rock salt germanium monosulfide; DFT (PBEsol); modulus of rigidity (Hill average) 53.68 GPa; Young's modulus (Voigt–Reuss–Hill average) 129.2 GPa; C11 199.4 GPa; C12 8.94 GPa; C44 35.84 GPa
rhombohedral gallium oxide (space group R-3, #148); DFT (PBEsol); modulus of rigidity (Hill average) 86.64 GPa; Young's modulus (Voigt–Reuss–Hill average) 223.2 GPa; C11 368.8 GPa; C12 149.0 GPa; C13 85.23 GPa [expt.: Ga2O3 (β, C2/m): shear modulus 88 GPa (Voigt average from measured single-crystal stiffnesses), Young's modulus 228 GPa (single crystal)]
Co3PdSi4 (space group R3); PET-OMat-S (machine-learned potential); modulus of rigidity (Hill average) 82.43 GPa; Young's modulus (Voigt–Reuss–Hill average) 217.3 GPa; C11 310.6 GPa; C12 141.0 GPa; C13 139.8 GPa; C33 331.2 GPa
aluminum nitride; PET-MAD-S 1.6 (machine-learned potential); modulus of rigidity (Hill average) 126.8 GPa; Young's modulus (Voigt–Reuss–Hill average) 311.9 GPa; C11 379.3 GPa; C12 117.9 GPa; C13 96.55 GPa; C33 358.0 GPa [expt.: shear modulus 127 GPa (ceramic, hot pressed, 1% porosity), Young's modulus 310 GPa (ceramic, 99.8% pure), C11 410 GPa, C12 149 GPa, C13 99 GPa (wurtzite, 298 K), C33 395 GPa (hexagonal, single crystal, 298 K)]
cubic SnSi7 (space group P-43m, #215), keeping the Si7Ge lattice; DFT (PBEsol); modulus of rigidity (Hill average) 51.20 GPa; Young's modulus (Voigt–Reuss–Hill average) 132.5 GPa; C11 158.2 GPa; C12 81.70 GPa; C44 62.26 GPa; νH 0.294
orthorhombic InZn8Y2Li (space group Pmmm, #47); PET-MAD-S 1.6 (machine-learned potential); modulus of rigidity (Hill average) 35.06 GPa; Young's modulus (Voigt–Reuss–Hill average) 90.02 GPa; νH 0.284; polycrystalline longitudinal sound velocity 4.280 km/s; speed of sound (shear waves, polycrystal) 2.352 km/s; Debye temperature from elastic constants 298.0 K
rhombohedral BiCd3O8 (space group R-3m, #166); MACE-MPA-0 (machine-learned potential); modulus of rigidity (Hill average) 14.18 GPa; Young's modulus (Voigt–Reuss–Hill average) 35.76 GPa; C11 31.48 GPa; C12 11.81 GPa; C13 20.03 GPa; C33 88.00 GPa
Sn2TeSe (space group P4/mmm); rev-vdW-DF2; modulus of rigidity (Hill average) 27.85 GPa; Young's modulus (Voigt–Reuss–Hill average) 69.50 GPa; C11 81.57 GPa; C12 50.30 GPa; C13 5.46 GPa; C33 127.7 GPa
rhombohedral SiGe (space group R-3m, #166); DFT-LDA; modulus of rigidity (Hill average) 54.73 GPa; Young's modulus (Voigt–Reuss–Hill average) 134.1 GPa; C11 161.5 GPa; C12 46.54 GPa; C13 35.83 GPa
tetragonal NiIr2Si6 (space group I4/mmm, #139); PET-OMat-S (machine-learned potential); modulus of rigidity (Hill average) 36.41 GPa; Young's modulus (Voigt–Reuss–Hill average) 101.8 GPa; C11 216.2 GPa; C12 117.8 GPa; C13 158.1 GPa; C33 215.1 GPa
tetragonal KGeI2Br (space group P4/mmm, #123); AM05; modulus of rigidity (Hill average) 11.81 GPa; Young's modulus (Voigt–Reuss–Hill average) 29.95 GPa; C11 49.46 GPa; C12 6.71 GPa; C13 7.61 GPa
trigonal Ga3PAs2 (space group P3m1, #156); PET-MAD-S 1.6 (machine-learned potential); modulus of rigidity (Hill average) 43.08 GPa; Young's modulus (Voigt–Reuss–Hill average) 106.5 GPa; C11 132.7 GPa; C12 38.83 GPa; C13 30.42 GPa; C33 142.0 GPa
Fe3Co4Ni5 (space group P2/m); MACE-MPA-0 (machine-learned potential); modulus of rigidity (Hill average) 91.17 GPa; Young's modulus (Voigt–Reuss–Hill average) 235.7 GPa; νH 0.292; polycrystalline longitudinal sound velocity 6.016 km/s; speed of sound (shear waves, polycrystal) 3.258 km/s; Debye temperature from elastic constants 483.4 K
gallium antimonide; DFT (PBEsol); modulus of rigidity (Hill average) 30.36 GPa; Young's modulus (Voigt–Reuss–Hill average) 75.90 GPa; C11 79.67 GPa; C12 36.06 GPa; C44 37.90 GPa; νH 0.250 [expt.: shear modulus 34.2 GPa (isotropic average of measured elastic constants), Young's modulus 76 GPa (sphalerite), C11 88.5 GPa (ZnS type, single crystal, adiabatic), C12 40.4 GPa (single crystal, 298 K, adiabatic), C44 43.2 GPa (cubic), Poisson's ratio 0.3 (sphalerite)]
tetragonal zinc oxide (space group P42/mnm, #136); PBE+D3(BJ); modulus of rigidity (Hill average) 31.26 GPa; Young's modulus (Voigt–Reuss–Hill average) 86.53 GPa; E − EZB 27.22 meV per atom [expt.: ZnO (P63mc): shear modulus 45.5 GPa (298 K, isotropic average from single-crystal elastic constants), Young's modulus 123.5 GPa (polycrystal, 298 K)]
tetragonal SnGeSeTe (space group P4mm, #99); SevenNet-l3i5 (machine-learned potential); modulus of rigidity (Hill average) 8.68 GPa; Young's modulus (Voigt–Reuss–Hill average) 23.53 GPa; νH 0.355; polycrystalline longitudinal sound velocity 2.606 km/s; speed of sound (shear waves, polycrystal) 1.236 km/s; Debye temperature from elastic constants 134.6 K
monoclinic Pb3Ge5 (space group Pm, #6); PET-OMat-S (machine-learned potential); modulus of rigidity (Hill average) 20.00 GPa; Young's modulus (Voigt–Reuss–Hill average) 51.54 GPa; νH 0.289; polycrystalline longitudinal sound velocity 3.195 km/s; speed of sound (shear waves, polycrystal) 1.741 km/s; Debye temperature from elastic constants 184.1 K
cubic TiHfPb2O6 (space group Fm-3m, #225); MACE-MPA-0 (machine-learned potential); modulus of rigidity (Hill average) 42.18 GPa; Young's modulus (Voigt–Reuss–Hill average) 117.0 GPa; C11 294.5 GPa; C12 112.9 GPa; C44 23.79 GPa; νH 0.388
Mn2GaAl2Pb (space group P4mm); PET-OMat-S (machine-learned potential); modulus of rigidity (Hill average) 43.91 GPa; Young's modulus (Voigt–Reuss–Hill average) 110.8 GPa; C11 125.6 GPa; C12 66.05 GPa; C13 34.06 GPa; C33 176.6 GPa
cubic calcium hexaboride (space group Pm-3m, #221); DFT (PBEsol); modulus of rigidity (Hill average) 83.95 GPa; Young's modulus (Voigt–Reuss–Hill average) 212.8 GPa; C11 440.6 GPa; C12 8.76 GPa; C44 39.07 GPa; νH 0.268 [expt.: Young's modulus 451 GPa (298 K)]
tetragonal Zn2HgCdTe4 (space group I-4, #82); PET-OMat-S (machine-learned potential); modulus of rigidity (Hill average) 17.25 GPa; Young's modulus (Voigt–Reuss–Hill average) 44.95 GPa; C11 52.34 GPa; C12 31.28 GPa; C13 30.77 GPa; C33 51.09 GPa
Al4SnO8 (space group C2/m); rigid-ion Morse (force field); modulus of rigidity (Hill average) 86.50 GPa; Young's modulus (Voigt–Reuss–Hill average) 224.9 GPa; νH 0.300; polycrystalline longitudinal sound velocity 8.256 km/s; speed of sound (shear waves, polycrystal) 4.415 km/s; Debye temperature from elastic constants 676.8 K
rhombohedral GaInSe3 (space group R32, #155); MACE-MPA-0 (machine-learned potential); modulus of rigidity (Hill average) 6.65 GPa; Young's modulus (Voigt–Reuss–Hill average) 19.21 GPa; C11 84.52 GPa; C12 67.04 GPa; C13 36.45 GPa; C33 83.96 GPa
tetragonal Ni3Co3FeMn (space group P4mm, #99); MEAM (force field); modulus of rigidity (Hill average) 79.19 GPa; Young's modulus (Voigt–Reuss–Hill average) 208.6 GPa; C11 266.1 GPa; C12 151.2 GPa; C13 150.3 GPa; C33 272.7 GPa